Calculated properties

In the lab, GeO2 (P42/mnm) shows a band gap of 4.68 eV (rutile, 10 K, optical absorption). With HSE06 hybrid DFT, we obtain for rutile GeO2 (P42/mnm, tetragonal) a calculated band gap of 3.82 eV.

With HSE06 hybrid DFT, we obtain for Bi3Mg2O14Ta3 (P1, triclinic) a calculated least direct gap of 4.15 eV.

With r²SCAN+rVV10, we obtain for Bi2InNi3YZr2 (Imm2, orthorhombic) (temperature: 300) a lattice thermal conductivity along c at 300 K by the Boltzmann equation in r2SCAN of 7.55 W/(m K).

With HSE06 hybrid DFT, we obtain for B6Cs4Sb11 (R3, rhombohedral) a formation energy of -0.22 eV per atom.

Calculations on B2C3Hf3Ti (P3m1, trigonal) with r2SCAN meta-GGA yield a volume of 11.2 Å³ per atom.

With r2SCAN meta-GGA, we obtain for BaBi2Zn (I4/mmm, tetragonal) a net magnetic moment of 0.00 μB per atom.

With r2SCAN meta-GGA, we obtain for the (0001) surface of NaY2MgIrH12 (R3m) (remark: may be polar) a surface energy of 0.59 J/m².

Calculations on θ-CuGa2 with r²SCAN+rVV10 yield a formation energy of -0.09 eV per atom.